LAK run on HfTaCN (space group P3m1) (remark: doubtful: it includes the strain energy of another functional's geometry) finished: E_f = -1.13 eV/atom
WC run on simple cubic selenium (space group Pm3̄m, cubic), pressurized to 4.5 GPa finished: electronic density of states near the Fermi level (within about 0.2 eV) = 0.448 states/eV per atom, mean carrier speed at the Fermi energy = 17.01 10⁵ m/s
DFT-LDA run on FeCoB (space group Ima2), -0.75% biaxial strain in the (001) plane finished: lattice constant a = 4.077 Å, cell length b = 4.884 Å, c-axis lattice parameter = 4.951 Å, mass per unit volume = 8.460 g/cc, average distance from each atom to its closest neighbor = 2.078 Å, shortest Co–neighbor distance in the first coordination shell = 2.092 Å
GW (G0W0@PBE) run on tausonite (strontium titanium oxide), relaxed from Pmmm finished: theoretical min. direct gap = 3.734 eV; vs experimental value: smallest direct gap 3.77 eV (cubic perovskite, single crystal, 300 K, spectroscopic ellipsometry)
PBE+D3(BJ) run on α-tin finished: GH = 21.74 GPa, E_VRH = 54.64 GPa, C11 = 57.91 GPa, C12 = 27.19 GPa, C44 = 27.43 GPa, Poisson's ratio (Hill) = 0.257; vs experimental value: C11 69 GPa (gray tin, 300 K), C12 29 GPa (diamond), C44 36.2 GPa (semiconducting form); Sn (I41/amd): shear modulus 19 GPa (single crystal), Poisson's ratio 0.33 (293 K, annealed); Sn (β, I41/amd): Young's modulus 49.9 GPa (293 K)
GGA-PBEsol run on open-framework Si (Si24) (space group Cmcm), +3% biaxial strain in the (100) plane, other dimensions held finished: conduction-band effective mass = 0.28 m0; vs experimental value: unstrained Si (phase not stated): electron mass 0.19 m_e (smallest effective mass)
GGA-PBEsol run on molybdenum trichloride (MoCl₃), nanosheet (remark: not the ground state) finished: ionization potential (IP) = 5.22 eV
GGA-PBEsol run on Au₂Se₄SiZn (space group I4̄, tetragonal) finished: E_f = -0.22 eV/atom
GGA-PBE run on Ge₂TaW (space group R3̄m, rhombohedral) finished: mass per unit volume = 11.99 g/cc, average distance from each atom to its closest neighbor = 2.592 Å, lattice constant a = 3.698 Å, c-axis lattice parameter = 17.89 Å, average distance from the Ge site to its 6 nearest neighbors = 2.605 Å
PBE+D3(BJ) run on ordered Hg₃P₀.₅Sb₀.₅ (space group P6̄m2, hexagonal) finished: E_f = 0.28 eV/atom
PBE+D3(BJ) run on Au₂S₄W (space group P4̄2m, tetragonal), -1.5% [110] uniaxial strain (remark: doubtful) finished: εs = 7.8
PET-MAD-S 1.6 (machine-learned potential) run on ordered Cd₀.₆₂₅Zn₀.₃₇₅S₀.₈₇₅Se₀.₁₂₅ (space group R3m, rhombohedral) (remark: without LO-TO splitting) finished: highest-frequency Γ mode without LO–TO splitting = 337 1/cm